r2SCAN+D3(BJ) run on FeCo3S4 (space group I-42m) (remark: doubtful) finished: volume = 16.9 Å³ per atom
r2SCAN+rVV10 run on ω-niobium, +3% [1-100] uniaxial strain finished: volume = 18.8 Å³ per atom [experimental value: unstrained Nb (Im-3m): volume = 18.56 Å³/atom (diffraction)]
WC run on ZrPtSn (space group F-43m), -3% uniaxial strain along [001] finished: volume = 21.0 Å³ per atom
SevenNet-l3i5+D3(BJ) (machine-learned potential) run on RbLiMg3O4 (space group Cm) finished: volume = 12.7 Å³ per atom